{"compound": "BaTi2O5", "space_group": "C2", "method": "DFT-HSE06", "lowest optical phonon at the zone centre (negative if imaginary) [cm⁻¹]": 69.16}
{"compound": "GaNbO4", "space_group": "P2/c", "method": "DFT (LDA)", "remark": "without LO-TO splitting", "highest zone-center phonon frequency [cm-1]": 831}
{"compound": "MgBi2Te4", "space_group": "R-3m", "system": "[0001], [1-100] shear strain component = +3.6%", "method": "rVV10", "remark": "without LO-TO splitting", "highest zone-center phonon frequency [cm-1]": 203}
{"compound": "Li2SrSe2", "space_group": "P-3m1", "method": "DFT-r2SCAN", "mean lattice thermal conductivity at 300 K [W/(m K)]": 6.986, "lattice thermal conductivity across the c axis at 300 K [W/(m K)]": 7.248, "lattice thermal conductivity along the c axis at 300 K [W/(m K)]": 6.463, "mean lattice thermal conductivity at 300 K with a single isotope of each element [W/(m K)]": 7.242}
{"compound": "monoclinic ScOF", "space_group": "P21/c", "method": "DD-RSH-CAM+SOC", "computed smallest direct gap [eV]": 8.722}
{"compound": "PdNi2Ga", "space_group": "P4/mmm", "system": "under biaxial strain of -0.8% in the (110) plane", "method": "DFT-HSE06", "remark": "doubtful: it relaxed to a cell whose proportions differ from the given one's by over 8%", "net magnetic moment [μB/atom]": 0.33}
{"compound": "MoPd6Zn", "space_group": "P4/mmm", "method": "AM05", "density of states within about 0.2 eV of the Fermi level [states/eV per atom]": 0.540}
{"compound": "Ag2CdSiS2Se2", "space_group": "Fmm2", "method": "PET-OMAD-S (machine-learned potential)", "lowest optical phonon at the zone centre (negative if imaginary) [cm⁻¹]": 28.95}
{"compound": "Cu2ZnI3Cl", "space_group": "Cm", "method": "DFT-r2SCAN", "volume [Å³/atom]": 29.0}
{"compound": "AlBAs2", "space_group": "P-4m2", "method": "DFT-PBEsol", "volume [Å³/atom]": 18.0}
{"compound": "orthorhombic perovskite SrZrO3", "space_group": "Pnma", "system": "under biaxial strain of +1% in the (001) plane", "method": "DFT-r2SCAN", "energy relative to the unstrained cell [meV/atom]": 2.424, "mean in-plane stress, positive in tension [GPa]": 2.768}
{"compound": "Zr2Co", "space_group": "I4/mcm", "experiment": "volume = 18.62 Å³/atom (diffraction)", "method": "EAM (force field)", "remark": "doubtful: it relaxed to a cell whose proportions differ from the given one's by over 8%", "volume [Å³/atom]": 18.2}